Computed values

Task: estimate the DFT-LDA result for rock-salt ZrC [Fm-3m] (-1.5% biaxial strain in the (110) plane).
Answer: volume 12 Å³/atom
In the lab, unstrained ZrC (Fm-3m) shows a volume of 12.98 Å³/atom (298 K, diffraction).

Q: What does HSE06 hybrid DFT give for MgTiPtPd [F-43m]?
A: The volume is 16 Å³/atom.

Q: What does rVV10 give for LaRhAs [I41md] (-1.5% biaxial strain in the (001) plane)?
A: The volume is 23 Å³/atom.
When unstrained LaRhAs (I41md) is measured, the volume is 21.84 Å³/atom (diffraction).

Q: What does GGA-PBEsol give for RhTeS₂ [C2/m] (biaxially strained by +1.6% in the (001) plane) (remark: without LO-TO splitting)?
A: The highest Γ-point phonon frequency is 357 cm^-1.